Computed values

## Ga2PAs (space group P-4m2)
DFT-PBE results
effective mass of electrons: 0.05 m_0

## Au (space group #139)
DFT-PBEsol results
volume: 17.4 Å³/atom
expt.: Au (Fm-3m): volume = 16.96 Å³/atom (diffraction)

## Al2GaScO6 (space group #146)
DFT-PBE results
theoretical electronic band gap: 4.18 eV

## FeCl3 (space group #221)
DFT-PBEsol results
volume: 25.7 Å³/atom
expt.: FeCl3 (R-3): volume = 23.04 Å³/atom (diffraction)

## AlInSc2N4 (space group #123), uniaxial strain ∥ [001]: -1.5%
PET-OMAD-S (machine-learned potential) results
volume: 10.9 Å³/atom

## Gd3Ni7BP (space group P63/mmc)
PBE+U results
maximum atom-resolved spin moment: 6.940 μ_B

## SiPSe3 (space group #14)
HSE06@PBE results
theoretical electronic band gap: 2.08 eV

## Zn3Mg2Se5 (space group #160)
MACE-MPA-0 (machine-learned potential) results
stiffness matrix element C44: 17.63 GPa

## TeMoO6 (space group #123)
DFT-PBE results
remark: doubtful: it includes the strain energy of another functional's geometry
ΔHf: -1.26 eV atom⁻¹

## B1 MgS, at 2.5 GPa
PBEsol+D3(BJ)-ATM results
mean clamped-ion dielectric constant: 5.548
directionally averaged long-wavelength refractive index: 2.355
birefringence Δn (ne − no): 0.000
expt.: MgS (Fm-3m) at ambient pressure: refractive index = 2.268 (at 589 nm, 298 K); MgS (rock salt, Fm-3m) at ambient pressure: electronic permittivity = 5.1

## cubic HgTe (space group #216)
DFT-PBE results
volume: 36.9 Å³/atom
expt.: volume = 33.50 Å³/atom (diffraction)

## SnZnO3 (space group #155)
DFT-PBEsol results
effective mass of electrons: 0.17 m_0

## WMo3S8 (space group #25)
PET-OMat-S (machine-learned potential) results
remark: doubtful: it includes the strain energy of another functional's geometry
ΔHf: -0.85 eV atom⁻¹

## NiCoFe2 (space group #123)
DFT-PBEsol results
density of states within about 0.4 eV of the Fermi energy: 1.079 states/eV per atom
spin polarization near the Fermi level: -68.57 %
maximum atom-resolved spin moment: 2.721 μ_B

## Mg3CdO4 (space group Pm-3m)
DFT (LDA) results
theoretical lowest direct band-gap energy E_dir: 3.049 eV

## Al2SeS, sheet
DFT (r2SCAN) results
electron affinity (EA): 3.87 eV

## B1 PbSe
DFT-PBE results
volume: 30.4 Å³/atom
expt.: volume = 28.67 Å³/atom (298 K, diffraction)

## cubic GaAs, uniaxial strain ∥ [110]: +3%
MACE-MPA-0 (machine-learned potential) results
lowest zone-center optical phonon frequency (negative if imaginary): 239.8 1/cm

## MoW2Si6 (space group #12)
PET-OMAD-S (machine-learned potential) results
volume: 13.3 Å³/atom

## alpha-SnO, under biaxial strain of +0.8% in the (100) plane
DFT (LDA) results
lowest zone-center optical phonon frequency (negative if imaginary): 112.9 1/cm

## cubic perovskite VBaO3
DFT (LDA) results
theoretical electronic band gap: 0.00 eV

## Nb4AlC3 (space group P63/mmc)
DFT-PBE results
cell parameter a: 3.149 Å
c-axis length: 24.31 Å
crystallographic density Dx: 6.916 g/cm³
average nearest-neighbor distance ⟨dNN⟩: 2.287 Å
expt.: a = 3.13, c = 24.12 Å, density = 7.09 g/cm³ (413 MAX phase, theoretical density from lattice parameters)

## SnSi2C3 (space group #119)
DFT (LDA) results
harmonic mean of the directional hole effective masses: 0.471 m_0

## Co2PBr (space group #187), under biaxial strain of -1.5% in the (0001) plane
MACE-MPA-0 (machine-learned potential) results
strain energy: 2.728 meV/atom
mean in-plane stress σ∥ (positive = tensile): -1.902 GPa